First-principles data

cubic KMnF3 was studied in optB86b-vdW, where its average volume per atom equals 15 Å^3/atom. In experiments on KMnF3 (Pm-3m), the volume is 14.70 Å³/atom (298 K, diffraction).

Ba4Cu3Ge20 (space group Pm-3n) was studied in HSEsol, where its average volume per atom equals 22 Å^3/atom. When it is measured, the volume is 22.53 Å³/atom (diffraction).

Within r²SCAN+D3, hambergite (Be2(BO3)(OH)) is found to have an average volume per atom of 8 Å^3/atom. Experiment gives it a volume of 8.26 Å³/atom (diffraction).

Within revPBE, monoclinic TlGaSe2 (space group C2/c, monoclinic) (remark: it relaxed far from the starting structure) is found to have an average volume per atom of 32 Å^3/atom. Experiment gives TlGaSe2 (C2/c) a volume of 28.00 Å³/atom (diffraction).